{"compound": "tetragonal N2NbTi", "space_group": "I4_1/amd, #141", "method": "r2SCAN+rVV10", "remark": "doubtful: it includes the strain energy of another functional's geometry", "formation energy [eV atom⁻¹]": -1.56}
{"compound": "beta-O5V2", "method": "HSEsol", "calculated direct band gap [eV]": 3.156, "observed": "O5V2 (Pmmn): smallest direct gap = 2.3 eV (powder, diffuse reflectance)"}
{"compound": "MgHg2Be2ZnS6", "space_group": "Cm", "method": "r2SCAN meta-GGA", "formation energy [eV atom⁻¹]": -0.88}
{"compound": "cubic Gd3OSc", "space_group": "Pm-3m, #221", "system": "+2.4% biaxial strain in the (001) plane", "method": "rMS-RPBEl", "remark": "not the ground state", "total magnetic moment per atom [Bohr magnetons per atom]": 4.46}
{"compound": "cubic Se3W", "space_group": "Pm-3m, #221", "system": "+0.8% biaxial strain in the (001) plane", "method": "r2SCAN meta-GGA", "remark": "doubtful", "lowest zone-center optical phonon frequency (negative if imaginary) [1/cm]": -82.12}
{"compound": "tetragonal ordered Zr2.5Ti0.5Sn", "space_group": "I4/mmm, #139", "method": "SevenNet-l3i5 (machine-learned potential)", "atomic volume [Å3/atom]": 21.8}
{"compound": "Pd5SnSe2", "space_group": "I4/mmm", "method": "GAM", "DOS near EF (about ±0.2 eV) [states/eV per atom]": 0.443}
{"compound": "tetragonal O4SiTi", "space_group": "I-4, #82", "system": "-1.5% biaxial strain in the (001) plane", "method": "DFT-LDA", "remark": "doubtful: the cell's symmetry or starting geometry may have kept it from a lower structure", "calculated electronic band gap [eV]": 4.16}
{"compound": "rhombohedral ordered In0.25Ga0.75As0.5Sb0.5", "space_group": "R3m, #160", "system": "-1.5% biaxial strain in the (11-20) plane", "method": "r2SCAN0+SOC", "atomic volume [Å3/atom]": 26.2}
{"compound": "tetragonal Al2AuZr2", "space_group": "P4/mbm, #127", "method": "PET-OMat-S (machine-learned potential)", "remark": "without LO-TO splitting", "highest Γ-point phonon frequency [1/cm]": 386}
{"compound": "orthorhombic AuTaTi2", "space_group": "Ama2, #40", "method": "r2SCAN meta-GGA", "ρ(300 K) [uOhm cm]": 43.7}
{"compound": "trigonal HfSSe5Zr2", "space_group": "P3m1, #156", "method": "DFT (PBEsol)", "remark": "doubtful: the gap is so narrow that the bands may be inverted", "direction-averaged hole mass mh (harmonic mean) [m0]": 0.241}
{"compound": "trigonal BeTe3Zn2", "space_group": "P3m1, #156", "system": "at 1 GPa", "method": "HSE06 hybrid DFT", "volumetric strain [%]": -1.859}
{"compound": "hexagonal Mn5Ni", "space_group": "P-62m, #189", "method": "MEAM (force field)", "atomic volume [Å3/atom]": 12.2}
{"compound": "rhombohedral NaPt2Te3", "space_group": "R-3m, #166", "method": "TASK", "effective mass of electrons [m0]": 0.28}
{"compound": "cubic BeHg3S4", "space_group": "P-43m, #215", "method": "r2SCAN+SOC", "direction-averaged hole mass mh (harmonic mean) [m0]": 2.075}
{"compound": "ScAg3As2O8", "space_group": "C2/m", "method": "M06-2X", "calculated electronic band gap [eV]": 6.07}
{"compound": "monoclinic InNaS2", "space_group": "C2, #5", "method": "r2SCAN meta-GGA", "direction-averaged hole mass mh (harmonic mean) [m0]": 0.782}
{"compound": "monoclinic CN2VW2", "space_group": "C2, #5", "method": "DFT (PBEsol)", "compression modulus [GPa]": 394}
{"compound": "cubic AgH6LiNaRh", "space_group": "F-43m, #216", "method": "vdW-DF3-opt1", "compression modulus [GPa]": 60}
{"compound": "tetragonal Se5SnZn4", "space_group": "I-4m2, #119", "method": "TPSSh", "calculated electronic band gap [eV]": 1.37}
{"compound": "rhombohedral CdHfIn2O6", "space_group": "R3, #146", "method": "MACE-MPA-0 (machine-learned potential)", "single-crystal elastic constant C44 [GPa]": 44.63, "Poisson's ratio (Voigt–Reuss–Hill average)": 0.343, "isotropic aggregate VP [km/s]": 5.287, "aggregate shear-wave velocity VS [km/s]": 2.588, "elastic-constant Debye temperature TD [K]": 364.5}
{"compound": "Ag4ICl3", "space_group": "Pm-3m", "method": "DFT (PBEsol)", "formation energy [eV atom⁻¹]": -0.37}
{"compound": "monoclinic AsBGaSb", "space_group": "Cc, #9", "method": "r2SCAN-L", "formation energy [eV atom⁻¹]": 0.01}
{"compound": "cubic Au2GaTi", "space_group": "Fm-3m, #225", "method": "DFT-LDA", "mean Fermi speed [10⁵ m/s]": 4.212, "single-crystal elastic constant C11 [GPa]": 167.2, "single-crystal elastic constant C12 [GPa]": 169.2, "single-crystal elastic constant C44 [GPa]": 63.74}
{"compound": "monoclinic Ag2BaHfS2Se2", "space_group": "C2, #5", "method": "PET-OMat-S+D3(BJ) (machine-learned potential)", "atomic volume [Å3/atom]": 25.9}
{"compound": "MgYSc2O", "space_group": "P4/mmm", "method": "DFT (PBEsol)", "ρ0λ within the basal plane [10⁻¹⁶ Ω m²]": 20.09, "bulk resistivity × MFP, c direction [10⁻¹⁶ Ω m²]": 17.46, "Poisson's ratio (Voigt–Reuss–Hill average)": 0.227, "isotropic aggregate VP [km/s]": 6.407, "aggregate shear-wave velocity VS [km/s]": 3.808, "elastic-constant Debye temperature TD [K]": 470.7}
{"compound": "triclinic ordered Ta0.75Nb0.25NO", "space_group": "P1, #1", "method": "HSE06 hybrid DFT", "calculated electronic band gap [eV]": 2.98}
{"compound": "trigonal AuTbY2Zn2", "space_group": "P-3m1, #164", "method": "MACE-MPA-0 (machine-learned potential)", "single-crystal elastic constant C44 [GPa]": 27.62, "max. Γ phonon freq. (computed cell) [1/cm]": 136.2, "Poisson's ratio (Voigt–Reuss–Hill average)": 0.296, "isotropic aggregate VP [km/s]": 3.641, "aggregate shear-wave velocity VS [km/s]": 1.961, "elastic-constant Debye temperature TD [K]": 228.6}
{"compound": "tetragonal CdSTe2Zn2", "space_group": "I-4m2, #119", "system": "-3% uniaxial strain along [001]", "method": "DD-PBE0", "calculated electronic band gap [eV]": 1.75}
{"compound": "cubic IrMo3", "space_group": "Pm-3n, #223", "system": "at 7.5 GPa", "method": "HSEsol", "DOS near EF (about ±0.2 eV) [states/eV per atom]": 0.788}
{"compound": "triclinic Hf2Nb3S12V3", "space_group": "P1, #1", "method": "r2SCAN meta-GGA", "max. Γ phonon freq. (computed cell) [1/cm]": 427.9, "mixing energy relative to HfNb3S6 and HfV3S6 in the R-3 structure [meV/atom]": 7.012}